AuRhZr (space group I4mm, No. 107) by SevenNet-0 (machine-learned potential) (remark: without LO-TO splitting) => ω_max(Γ) 151 cm⁻¹
Ga3Pt2Sr (space group P6/mmm, No. 191) by r²SCAN (remark: without LO-TO splitting) => ω_max(Γ) 229 cm⁻¹
L12 Rh3Ta, under uniaxial strain of +2.4% in the [001] direction by HSE (remark: without LO-TO splitting) => ω_max(Γ) 241 cm⁻¹
Nb2Co (space group I4/mmm) by GGA-PBEsol (remark: without LO-TO splitting) => ω_max(Γ) 221 cm⁻¹
CrMo2O6V (space group R3, No. 146) by r²SCAN (remark: without LO-TO splitting) => ω_max(Γ) 675 cm⁻¹
BeSe (space group P42/mnm), +1% uniaxial strain along [001] by PET-MAD-S 1.6 (machine-learned potential) (remark: without LO-TO splitting) => ω_max(Γ) 561 cm⁻¹; vs observed: BeSe (F-43m): highest zone-centre phonon = 501 cm⁻¹ (film, Raman scattering)
ordered Ba0.5Ca0.5As (space group P-6m2, No. 187), under uniaxial strain of -2% in the [1-100] direction by GGA-PBEsol (remark: without LO-TO splitting) => ω_max(Γ) 223 cm⁻¹
ordered TiPTe0.5Se0.5 (space group Imm2, No. 44) by PET-OMat-S (machine-learned potential) (remark: without LO-TO splitting) => ω_max(Γ) 327 cm⁻¹
Ge3O2Se4 (space group P1, No. 1), +2.4% (010) biaxial strain, out-of-plane dimension fixed by GGA-PBEsol (remark: without LO-TO splitting) => ω_max(Γ) 745 cm⁻¹
CdCl2-type Cl2Mg by HSE06+D3 (remark: without LO-TO splitting) => ω_max(Γ) 352 cm⁻¹
Zr3Ni (space group P4/mmm) by EAM (force field) (remark: without LO-TO splitting) => ω_max(Γ) 213 cm⁻¹
L10 FeNi, +3% axial strain along [100] at fixed cross-section by r²SCAN (remark: without LO-TO splitting) => ω_max(Γ) 290 cm⁻¹
FePdP (space group P4/nmm) by HSE (remark: doubtful; without LO-TO splitting) => ω_max(Γ) 397 cm⁻¹
ordered Hg0.25Zn0.75Te (space group P-43m, No. 215) by GGA-PBEsol (remark: without LO-TO splitting) => ω_max(Γ) 178 cm⁻¹
F4Nb (space group I4/mmm, No. 139), under uniaxial strain of -2% in the [100] direction by r2SCAN+rVV10 (remark: without LO-TO splitting) => ω_max(Γ) 612 cm⁻¹
Cu2Pd (space group C2/m, No. 12) by MACE-MPA-0 (machine-learned potential) (remark: without LO-TO splitting) => ω_max(Γ) 222 cm⁻¹
Ag3Zn (space group I4/mmm, No. 139) by r²SCAN (remark: without LO-TO splitting) => ω_max(Γ) 168 cm⁻¹
Br2ClCs3 (space group P-3m1, No. 164) by HSE (remark: without LO-TO splitting) => ω_max(Γ) 119 cm⁻¹
cinnabar (HgS) (space group P3_221, No. 154) by r2SCAN+D3(BJ) (remark: without LO-TO splitting) => ω_max(Γ) 342 cm⁻¹; vs observed: highest zone-centre phonon = 342 cm⁻¹ (Raman and infrared spectroscopy)
Al2Br6Pb (space group R3, No. 146), at the lattice parameters of Ga2PbBr6 by LDA (remark: without LO-TO splitting) => ω_max(Γ) 480 cm⁻¹
FrI4K3 (space group Cmmm, No. 65) by GGA-PBEsol (remark: without LO-TO splitting) => ω_max(Γ) 116 cm⁻¹
ordered Mg0.75Hg0.25Te (space group P-43m, No. 215), under uniaxial strain of +1.5% in the [001] direction by GGA-PBEsol (remark: without LO-TO splitting) => ω_max(Γ) 265 cm⁻¹
Ni2RuW (space group P4/mmm, No. 123) by GGA-PBEsol (remark: without LO-TO splitting) => ω_max(Γ) 257 cm⁻¹
AgC2K (space group P4/mmm, No. 123), (110) biaxial strain, ε = -0.75% by HSE (remark: without LO-TO splitting) => ω_max(Γ) 2069 cm⁻¹; vs observed: unstrained AgC2K (P4/mmm): highest zone-centre phonon = 1963 cm⁻¹ (Raman)
Rb2NaCaF6 (space group Fm-3m) by HSE (remark: without LO-TO splitting) => ω_max(Γ) 394 cm⁻¹
LaSb2O4Cl (space group P4/mmm) by r²SCAN (remark: without LO-TO splitting) => ω_max(Γ) 534 cm⁻¹
Ta5Zr (space group Cmmm, No. 65) by HSE12s (remark: without LO-TO splitting) => ω_max(Γ) 179 cm⁻¹
O2Si (space group P6_322, No. 182), under uniaxial strain of +0.8% in the [0001] direction by HSE (remark: without LO-TO splitting) => ω_max(Γ) 1252 cm⁻¹; vs observed: unstrained O2Si (rutile (stishovite), P42/mnm): highest zone-centre phonon = 967 cm⁻¹ (Raman scattering)
Sn2PbSi (space group I-42d) by GGA-PBEsol (remark: without LO-TO splitting) => ω_max(Γ) 319 cm⁻¹
GaPW2 (space group P4mm, No. 99) by PET-OMAD-S (machine-learned potential) (remark: without LO-TO splitting) => ω_max(Γ) 282 cm⁻¹
FePV (space group P6_3/mmc, No. 194) by PET-OMat-S (machine-learned potential) (remark: without LO-TO splitting) => ω_max(Γ) 376 cm⁻¹
NOP (space group P3_2, No. 145) by r²SCAN (remark: without LO-TO splitting) => ω_max(Γ) 1347 cm⁻¹